DFT results

AgCuNiSn in F-43m, (1 1 0) facet, thickness t = 4.4 Å / GGA-PBE / mean distance to the nearest neighbour 2.616 Å / distance between the film's outermost nuclei 2.926 Å / shortest distance between two atoms 2.584 Å
GeSiW in I4mm, (1 0 0) facet, thickness t = 9.9 Å / LDA (remark: doubtful: it includes the strain energy of another functional's geometry) / surface energy 2.7 J/m²
InGaTe2 in P63mc, sheet, 3 layers / PBEsol+D4 / mean electron effective mass 0.27 electron masses
Zn3STe2 in I-4m2, (100) surface, 6.3 Å film / GGA-PBE / ionization potential 5.2 eV
CNNbZr in P4/mmm / rSCAN / density of states within about 0.2 eV of the Fermi level 0.359 states/eV per atom / mean Fermi velocity 8.112 10⁵ m/s
Hf3S4Se2 in C2/m / rev-vdW-DF2 (remark: doubtful: it includes the strain energy of another functional's geometry) / formation energy -1.7 eV per atom
wurtzite-derived N2SiZn, (1 0 0) facet, thickness t = 7.9 Å / RPBE / electron affinity 3.4 eV
NTaV in P4/nmm, neutral vanadium antisite on the Ta site, 24-atom simulation cell / GGA-PBEsol / density of states within about 0.4 eV of the Fermi level 0.521 states/eV per atom
CdMgSe2 in Pmn21, (0 1 0) facet, thickness t = 8.5 Å / GGA-PBEsol / mean distance to the nearest neighbour 2.564 Å / distance between the film's outermost nuclei 6.709 Å / shortest distance between two atoms 2.545 Å
ClNZn2 in R3m, nanosheet, thickness of 3 layers / PBE+D3(BJ) / cleavage energy 0.4 J/m²
InN4Sc2Y in C2/m / MACE-MPA-0 (machine-learned potential) / volume 13 Å³ per atom
zinc-blende CdSe in F-43m, (1 1 0) facet, thickness t = 12.9 Å / TPSS (remark: doubtful: it includes the strain energy of another functional's geometry) / surface energy 0.2 J/m²
Mg3CdCu8 in P-4m2 / MACE-MPA-0 (machine-learned potential) / transverse speed of sound in a polycrystal 2.449 km/s / elastic Debye temperature 333.1 K
VMo3 in Cmmm / GGA-PBEsol / transverse speed of sound in a polycrystal 3.391 km/s / elastic Debye temperature 460.6 K
TiFe, (110) film, about 12 Å thick / LDA / work function 4.7 eV
GeSi2Sn in P3m1, (11-20) facet, 6.2 Å thick hydrogen-passivated film / r²SCAN / distance between the film's outermost nuclei other than H 4.208 Å / shortest distance between two atoms other than H 2.356 Å
CNTi2 in C2/m, (0 1 0) facet, thickness t = 4.5 Å / r²SCAN / work function 3.7 eV
ferroelectric LiNbO3 in R3c / MACE-MPA-0 (machine-learned potential) / shear modulus (Hill average) 43.05 GPa / Young's modulus (Hill average) 112.1 GPa / elastic constant C11 170.8 GPa / elastic constant C12 58.45 GPa / elastic constant C13 50.81 GPa / elastic constant C33 186.8 GPa [expt.: shear modulus = 68 GPa, Young's modulus = 170 GPa, C11 = 202 GPa (single crystal, 298 K), C12 = 53 GPa (single crystal, constant field), C13 = 75 GPa (trigonal, single crystal, 293 K, ultrasonic), C33 = 242.4 GPa (single crystal, constant electric field)]
O5TaV in P21/m, (0 1 0) facet, thickness t = 5.6 Å / r²SCAN / electron affinity 4.8 eV
SnZnSSe in R3m / HSE06@PBE / theoretical widest gap near the Fermi level 1.343 eV / theoretical gap between filled and empty levels 1.343 eV
NiCuSe2S2 in P2/m, (110) surface, 8.7 Å film / GGA-PBEsol / surface energy 0.3 J/m²
CoNiSi2 in P21, (0 0 1) facet, thickness t = 8.8 Å / SevenNet-0 (machine-learned potential) / surface energy 0.9 J/m²
Cs2CuNbSe4 in Fddd / GGA-PBEsol / lattice constant a 5.719 Å / lattice constant b 14.44 Å / lattice constant c 25.14 Å / density 4.723 g/cm³ / mean distance to the nearest neighbour 2.719 Å / shortest distance between two atoms 2.409 Å [expt.: a = 5.804, b = 14.486, c = 25.418 Å (293 K, diffraction, on the paper's own axes)]
S3SeZn4 in Pmm2, As on the Se site, substituted fraction x = 1/4 / GGA-PBEsol / lattice constant a 3.790 Å / lattice constant b 7.693 Å / lattice constant c 5.478 Å / mean distance from the doped site to its 4 nearest neighbours 2.387 Å / change in volume per atom 0.015 %
Al3La3N2O6 in Cm, neutral Al vacancy (4-fold site), 28-atom supercell, referenced to the pure elements / GGA-PBEsol / formation energy 8.5 eV
rock-salt NSc in Fm-3m / GGA-PBEsol / volume 11 Å³ per atom [expt.: volume = 11.46 Å³/atom (diffraction)]
Sb2Ti in I4/mcm, (1 0 1) facet, thickness t = 4.3 Å / GGA-PBEsol / surface energy 1.1 J/m²
BiO4P in Cmcm, (1 0 0) facet, thickness t = 10.5 Å / MS2 / theoretical smallest direct gap 3.535 eV
CGaMo2 MAX phase, Sn on the Ga site, 25% Sn-doped, at a (0001) biaxial strain of +1.2% (ordered structure's axes) / LDA / density of states within about 0.4 eV of the Fermi level 0.587 states/eV per atom
Li2CaSiO4 in I-42m, (100) surface, 7.5 Å film / BLYP+D3(BJ) (remark: doubtful: it includes the strain energy of another functional's geometry) / surface energy 1.8 J/m²
Ga8S3Se3Te2 in P3m1 / r2SCAN+D4 (remark: doubtful: it includes the strain energy of another functional's geometry) / formation energy -0.6 eV per atom
CuAu-ordered GaInP2 in P-4m2, Si on the P site, substituted fraction x = 1/16 / GGA-PBEsol / lattice constant a 3.987 Å / lattice constant c 5.710 Å / mean distance from the doped site to its 4 nearest neighbours 2.455 Å / change in volume per atom 0.394 %